Calculated properties

PET-OMat-S (machine-learned potential) predicts that InGa2Sb3 (P3m1) has a bulk modulus of 39 GPa.
DFT-PBEsol predicts that a (100) slab of monoclinic GeSiN2O (#4) (19.2 Å film) has a calculated smallest direct gap of 3.098 eV.
r2SCAN+D4 predicts that rhombohedral In4Te3 (#166) (remark: doubtful) has a density of states within about 0.4 eV of the Fermi level of 0.425 states/eV per atom.
DFT-PBEsol predicts that the Zr_Hf defect (4-fold site) in tetragonal Hf3Ge2 (#127) (1 in 18) has a density of states within about 0.4 eV of the Fermi level of 0.640 states/eV per atom.
SevenNet-l3i5 (machine-learned potential) predicts that a (001) slab of monoclinic HfO2 (#14) (7.8 Å film) (remark: doubtful: the cells may differ in a second way, such as a distortion that only some of them made, so their differences needn't come from the stated change) has a surface energy of 1.22 J/m2.
DFT-PBE predicts that orthorhombic Al3Sb2P (#36) (remark: doubtful: it includes the strain energy of another functional's geometry) has a formation energy of -0.29 eV/atom.
SevenNet-0 (machine-learned potential) gives tetragonal CaBeTiPb2 (#129) (remark: without LO-TO splitting) a highest zone-center phonon frequency of 433 cm-1.
optB88-vdW gives a 2D sheet of trigonal SnSSe (#156) (2 layers) a cleavage energy of 0.36 J/m2.
DFT-r2SCAN predicts that the N_O defect in tetragonal CsOs2O6 (#141) (1 in 24) has a substitution energy of 2.23 eV.
MACE-MPA-0 (machine-learned potential) predicts that tetragonal Ba2Ca2HfTi3O12 (#81) (remark: doubtful: the cell and its end members may not have kept one structure) has an energy of mixing from BaCaTi2O6 and BaCaHf2O6 in the I-42m structure of 5.838 meV/atom.
DFT-PBE gives Zn substituting for Al (site 3 of 3) in GaAlAs2 (P3m1) (1 in 9) (remark: doubtful: it includes the strain energy of another functional's geometry) a substitution energy of 1.09 eV.
PBE+D3(BJ) gives a 2D sheet of monoclinic Sn4S3Se5 (#6) (1 layer) a cleavage energy of 0.34 J/m2.
GLLB-SC predicts that a sheet of PtPdSe2S2 (Pc) (1 layer) has a calculated smallest direct gap of 2.380 eV.
PBE+D3(BJ) predicts that monoclinic TiW2MoSe4Te3S (#6) has a formation energy of -0.53 eV/atom.
DFT-PBEsol gives the (110) surface of diamond-cubic Ge (Fd-3m) (10.1 Å film, hydrogen-capped) a calculated band gap of 0.67 eV.
In the lab, In0.5Al0.5P (zincblende random alloy, F-43m) shows a smallest direct gap of 2.6 eV (film, low-temperature optical absorption). DFT-PBE gives a (11-20) slab of CuPt-ordered InAlP2 (#160) (16.2 Å film) a calculated smallest direct gap of 1.521 eV.
DFT-r2SCAN gives a (11-20) slab of hexagonal YGa2 (#191) (8.5 Å film) a density of states within about 0.2 eV of the Fermi level of 0.645 states/eV per atom.
r2SCAN+D3(BJ) gives the P_S defect in hexagonal NbMoS2Se2 (#187) (1 in 8) (remark: doubtful) a density of states within about 0.4 eV of the Fermi level of 0.400 states/eV per atom.
DFT-PBE gives the V_Ge^{0} defect (next to 4 Si) in rhombohedral SiGe (#160) (32-atom cell, Ge-rich) (remark: doubtful) a formation energy of 3.06 eV.
DFT-PBEsol predicts that the (0001) surface of Mn3Sn (P63/mmc) (8.5 Å film) has a work function of 4.51 eV.
Measurements on BN (P-6m2) find an optical gap of 5.83 eV (film, 1 layer, UV-vis absorption). HSE06@PBE predicts that a 2D sheet of hexagonal BN (#187) (2 layers) has a calculated band gap of 5.72 eV.
DFT-PBE gives the Cl_Te defect (site 3 of 4) in rhombohedral Hg5STe4 (#160) (25% Cl) (remark: doubtful) a lattice constant c of 56.34 Å.
MACE-MPA-0 (machine-learned potential) predicts that the (010) surface of NiCuAl (Cm) (5.5 Å film) has a surface energy of 1.57 J/m2.
DFT (LDA) gives the (11-20) surface of WMo2CrN4 (P-3m1) (7.0 Å film) (remark: doubtful) a density of states within about 0.2 eV of the Fermi level of 0.665 states/eV per atom.
DFT-PBE gives a thin (001)-oriented layer of NiCu4 (about 11 Å thick ({311} on the underlying cubic axes), with Fe for the outermost Cu) a density of states within about 0.2 eV of the Fermi level of 0.729 states/eV per atom, a spin polarisation near the Fermi level of -49.42 % and a largest spin moment on one atom of 2.905 μB.
DFT (LDA) predicts that beta-MgPd3 has a density of states within about 0.4 eV of the Fermi level of 0.839 states/eV per atom.
PBE+D3(BJ) gives a sheet of CeZrO2S2 (R3m) (1 layer) a formation energy of -2.49 eV/atom.
DFT-r2SCAN gives a 2D sheet of GeS an ionization energy of 5.36 eV.
DFT-PBE gives a (100) slab of tetragonal MoWSi4 (#129) (4.8 Å film) a mean distance to the nearest neighbour of 2.554 Å, a distance between the film's outermost nuclei of 3.128 Å and a shortest distance between two atoms of 2.546 Å.
DFT-r2SCAN predicts that the Cu_Cd defect in orthorhombic Cd2SnO4 (#55) (1 in 8) has a lattice constant a of 5.595 Å, a lattice constant b of 9.957 Å, a lattice constant c of 3.177 Å, a mean distance from the doped site to its 6 nearest neighbours of 2.241 Å and a change in volume per atom of -1.289 %.
DFT (LDA) gives a (110) slab of tetragonal CoAgCu (#107) (7.4 Å film) a mean distance to the nearest neighbour of 2.409 Å, a distance between the film's outermost nuclei of 5.894 Å and a shortest distance between two atoms of 2.306 Å.
WC predicts that tetragonal Sr2HfZrO6 (#87) has a hole mass (harmonic mean over directions) of 2.412 m_e.